First-principles data

PET-MAD-S 1.6+D3(BJ) (machine-learned potential) run on AuSiAs in R3m, #160 finished: formation energy = -0.06 eV/atom
PBEsol run on WPt in Pmma, #51 finished: bulk modulus = 328 GPa
HSE06 run on A15 V3Pt, -1.5% uniaxial strain parallel to [110] (remark: without LO-TO splitting) finished: highest zone-center phonon = 286 cm-1
PBEsol run on Ge3SnTe4 in I-42m, on the lattice of Cd3SnTe4 finished: mean distance to the nearest neighbour = 2.855 Å, mean distance from the Ge site to its 4 nearest neighbours = 2.830 Å
HSE06 run on Zr4CN2O in P2/m, #10, fixed Ti4CN2O cell finished: density of states within about 0.2 eV of the Fermi level = 0.216 states/eV per atom
r2SCAN+rVV10 run on α-PbO in P4/nmm, +3% uniaxial strain along [001] (remark: without LO-TO splitting) finished: highest zone-center phonon = 422 cm-1
HSE06 run on germanium carbide in R-3m, #166, biaxial ε∥ = -0.5%, (0001) plane finished: theoretical smallest direct gap = 2.819 eV
r2SCAN run on Ta2ZnAl in Amm2, #38, biaxial ε∥ = +3%, (001) plane finished: lattice constant a = 4.235 Å, lattice constant b = 3.069 Å, lattice constant c = 10.35 Å, density = 11.21 g/cm³, mean distance to the nearest neighbour = 2.627 Å, shortest distance from Ta to its first shell of neighbours = 2.709 Å
PBEsol run on CsNdS2 in P63/mmc, at 3 GPa finished: theoretical band gap = 0.00 eV
r2SCAN+SOC run on Rb2PtS2 in Immm finished: theoretical band gap = 1.51 eV
PBEsol run on calcium trisulfide in Aea2, #41 (remark: doubtful) finished: mean electronic relative permittivity = 6.907, long-wavelength refractive index (mean over directions) = 2.628
MACE-MPA-0 (machine-learned potential) run on Ta2V3Mn in R-3m finished: volume = 14.7 Å³/atom
LDA run on Ti2In in P6_3/mmc, #194 (remark: without LO-TO splitting) finished: highest zone-center phonon = 280 cm-1
PBEsol+DMFT run on HfPtNiSi2 in I-4m2, #119 finished: theoretical band gap = 0.00 eV
HSE06 run on NbPtGe in P21/m finished: volume = 16.0 Å³/atom
MACE-MPA-0 (machine-learned potential) run on VHg2 in I4/mmm finished: highest zone-centre vibration of the computed cell = 168.3 cm⁻¹
SCAN run on NaSrAs in F-43m, #216 finished: volume = 31.0 Å³/atom [lab value: NaSrAs (P-62m): volume = 27.04 Å³/atom (diffraction)]
rVV10 run on Ti2Nb2SeS in Imma finished: lowest optical phonon at the zone centre (negative if imaginary) = 67.14 cm⁻¹
LDA run on Ag3BiS4 in I-42m, #121 finished: formation energy = -0.10 eV/atom
HSE06 run on 3R-copper aluminum oxide finished: theoretical smallest direct gap = 3.998 eV
MACE-MPA-0 (machine-learned potential) run on Rb2AgInBr4 in P2/m, #10 (remark: without LO-TO splitting) finished: highest zone-center phonon = 159 cm-1
HSE06 run on PbReF6 in R-3 finished: theoretical band gap = 3.92 eV
r2SCAN run on Cd2HgTe3 in Imm2, #44 finished: theoretical band gap = 0.58 eV
r2SCAN run on YSc2AlN4 in Cmmm, #65, biaxial ε∥ = +2.4%, (010) plane finished: volume = 11.8 Å³/atom